Calculated properties

* cubic Li3BaGaTe4 (P-43m, no. 215): GGA-PBEsol mean atomic volume 33 Å3/atom
* cubic PbTiS3 (Pm-3m, no. 221), at 3 GPa: PET-OMat-S (machine-learned potential) mean atomic volume 21 Å3/atom
* hexagonal PbBi5 (P-62m, no. 189), at 4.5 GPa: MACE-MPA-0 (machine-learned potential) mean atomic volume 29 Å3/atom
* tetragonal copper(I) aluminate (P4mm, no. 99): GGA-PBEsol mean atomic volume 10 Å3/atom [measured: CuAlO2 (R-3m): volume = 10.04 Å³/atom (diffraction)]
* cotunnite-type strontium hydride, -3.6% biaxial strain in the (001) plane: GGA-PBE mean atomic volume 14 Å3/atom [measured: unstrained SrH2 (Pnma): volume = 14.93 Å³/atom (293 K, diffraction)]
* trigonal TaW2SnSe3S5 (P3m1, no. 156): PBE+D3(BJ) mean atomic volume 20 Å3/atom
* orthorhombic CuZnF3 (Cmcm, no. 63), at 16 GPa: SevenNet-0 (machine-learned potential) mean atomic volume 10 Å3/atom
* ZrGe3O8 (Immm): GGA-PBEsol mean atomic volume 10 Å3/atom
* zinc-blende CdTe (F-43m): Stillinger-Weber (force field) mean atomic volume 34 Å3/atom [measured: volume = 34.01 Å³/atom (diffraction)]
* tetragonal InNaO (P4/mmm, no. 123): WC mean atomic volume 17 Å3/atom
* orthorhombic PdAuSn8 (C222, no. 21): MACE-MPA-0 (machine-learned potential) mean atomic volume 25 Å3/atom
* hexagonal V2CO (P-6m2, no. 187): SevenNet-0 (machine-learned potential) mean atomic volume 11 Å3/atom
* elemental silver: SCAN mean atomic volume 17 Å3/atom [measured: volume = 17.06 Å³/atom (diffraction)]
* rhombohedral Sc2AlGaO6 (R3, no. 146), +1.2% biaxial strain in the (0001) plane: GGA-PBE mean atomic volume 11 Å3/atom
* trigonal Cd5ZnO6 (P-3m1, no. 164), +4.5% biaxial strain in the (0001) plane: PBEsol+D3 mean atomic volume 13 Å3/atom
* hexagonal ordered Sc0.75Al0.25N (P-6m2, no. 187): PET-OMat-S (machine-learned potential) mean atomic volume 13 Å3/atom